Calculated properties

We ran PBEsol on AlB4N5 (space group R3m) (pressure: 10 GPa) and found that its lowest q = 0 optical phonon frequency ν_opt (minus sign if imaginary) is 170.1 1/cm, its average lattice thermal conductivity at 300 K is 242.5 W m⁻¹ K⁻¹, its lattice contribution to the thermal conductivity normal to the c axis at 300 K is 320.0 W m⁻¹ K⁻¹ and its direction-averaged lattice contribution to the thermal conductivity at 300 K with every element isotopically pure is 298.6 W m⁻¹ K⁻¹.

We ran GFN1-xTB (tight binding) on Ru (under uniaxial strain of -3% in the [11-20] direction) and found that its lowest q = 0 optical phonon frequency ν_opt (minus sign if imaginary) is 153.5 1/cm.

We ran rVV10 on tetradymite Bi2Te2S (shear strain of +3.38% between the [1-100] and [0001] directions) and found that its lowest q = 0 optical phonon frequency ν_opt (minus sign if imaginary) is 33.52 1/cm.

When KMg4Sb3 (space group R-3m) (+1% biaxial strain in the (0001) plane) is calculated with HSE06, the lowest q = 0 optical phonon frequency ν_opt (minus sign if imaginary) is 48.68 1/cm.

In experiments on unstrained CdS (P63mc), the thermal conductivity is 20 W/(m K) (283 K, handbook value). We ran r2SCAN on hawleyite (CdS) ((110)-plane biaxial strain: +0.5%) and found that its lowest q = 0 optical phonon frequency ν_opt (minus sign if imaginary) is 227.0 1/cm, its average lattice thermal conductivity at 300 K is 16.18 W m⁻¹ K⁻¹ and its direction-averaged lattice contribution to the thermal conductivity at 300 K with every element isotopically pure is 17.09 W m⁻¹ K⁻¹.

We ran PBEsol on VWNbC3 (space group Amm2) and found that its lowest q = 0 optical phonon frequency ν_opt (minus sign if imaginary) is 130.2 1/cm, its λ_ep is 1.026 and its mean free path of electrons at 300 K is 1.860 nm.

When SnBaF6 (space group Fm-3m) is calculated with PBEsol+D3, the lowest q = 0 optical phonon frequency ν_opt (minus sign if imaginary) is -32.37 1/cm.

We ran PBEsol on BaAl2O4 (space group P6322) (-0.75% uniaxial strain along [1-100]) and found that its lowest q = 0 optical phonon frequency ν_opt (minus sign if imaginary) is 41.96 1/cm.

Experimentally, Bi2S3 (Pnma) has a thermal conductivity of 2 W/(m K), a thermal conductivity of 0.87 W/(m K) (polycrystal, 295 K) and a thermal conductivity of 0.74 W/(m K) (polycrystal, 298 K, approximate, spark plasma sintered, 200-300 nm grains, 96.8% dense). We ran PBEsol on Bi2S3 (space group R-3c) and found that its lowest q = 0 optical phonon frequency ν_opt (minus sign if imaginary) is 45.09 1/cm, its average lattice thermal conductivity at 300 K is 1.557 W m⁻¹ K⁻¹, its lattice contribution to the thermal conductivity normal to the c axis at 300 K is 1.504 W m⁻¹ K⁻¹, its κ_ph ∥ c at 300 K is 1.664 W m⁻¹ K⁻¹ and its direction-averaged lattice contribution to the thermal conductivity at 300 K with every element isotopically pure is 1.559 W m⁻¹ K⁻¹.

When GeSn8C (space group R3m) is calculated with PBEsol, the lowest q = 0 optical phonon frequency ν_opt (minus sign if imaginary) is 25.18 1/cm.

When Sn2Ca4Te7Se (space group Pm) is calculated with r2SCAN, the lowest q = 0 optical phonon frequency ν_opt (minus sign if imaginary) is 16.64 1/cm.

We ran Stillinger-Weber (force field) on Zn4HgSTe4 (space group I-4) and found that its lowest q = 0 optical phonon frequency ν_opt (minus sign if imaginary) is 73.22 1/cm.

We ran HSE06 on SnCd2GeP4 (space group I-4) ((100)-plane biaxial strain: +1.2%) and found that its lowest q = 0 optical phonon frequency ν_opt (minus sign if imaginary) is 64.95 1/cm.

We ran r2SCAN on Co4Zr3Ge4 (space group Immm) and found that its lowest q = 0 optical phonon frequency ν_opt (minus sign if imaginary) is 98.00 1/cm.

We ran MACE-MPA-0 (machine-learned potential) on GaPd7 (space group Fm-3m) and found that its lowest q = 0 optical phonon frequency ν_opt (minus sign if imaginary) is 30.73 1/cm.

We ran EAM (force field) on Ag3Ti (space group P63/mmc) ((0001)-plane biaxial strain: +1%) and found that its lowest q = 0 optical phonon frequency ν_opt (minus sign if imaginary) is 66.89 1/cm.